CuF2, free-standing 2D crystal, +1.2% in-plane biaxial strain by HSEsol → magnetic moment 0.33 μB per atom
Mn2Sb2Te5 (P-3m1), uniaxial [11-20] strain of +1.5% by DFT-LDA → magnetic moment 1.09 μB per atom
MnCo3 (P-6m2) by DFT (PBEsol) (remark: doubtful) → magnetic moment 0.62 μB per atom [measured: Co0.75Mn0.25 (alloy, Fm-3m): saturation moment per atom = 0.5 μB (magnetisation)]
VReTe4 (P-6m2), external pressure of 3 GPa by optB86b-vdW → magnetic moment 0.14 μB per atom
Fe4O5 (Cmcm) by HSE06 hybrid DFT → magnetic moment 1.56 μB per atom
MgMnC2O6 (R-3) by DFT (PBEsol) → magnetic moment 0.50 μB per atom
CoNiCu2 (Pmm2), uniaxial ε_[001] = +1.5%, ε⊥ = 0 by DFT (PBEsol) → magnetic moment 0.51 μB per atom
Mn9CrV2O16 (C2/m) by r2SCAN meta-GGA → magnetic moment 0.46 μB per atom
RbKMnF4 (I4mm), +3% biaxial (100) strain at constant perpendicular cell length by DFT (PBE) → magnetic moment 0.71 μB per atom
La2FeBiO6 (R-3) by revPBE (remark: not the ground state) → magnetic moment 0.50 μB per atom
spinel Co2AlO4 by DFT (PBEsol) → magnetic moment 1.00 μB per atom
Sb2RuFeO6 (R3) by WC → magnetic moment 0.37 μB per atom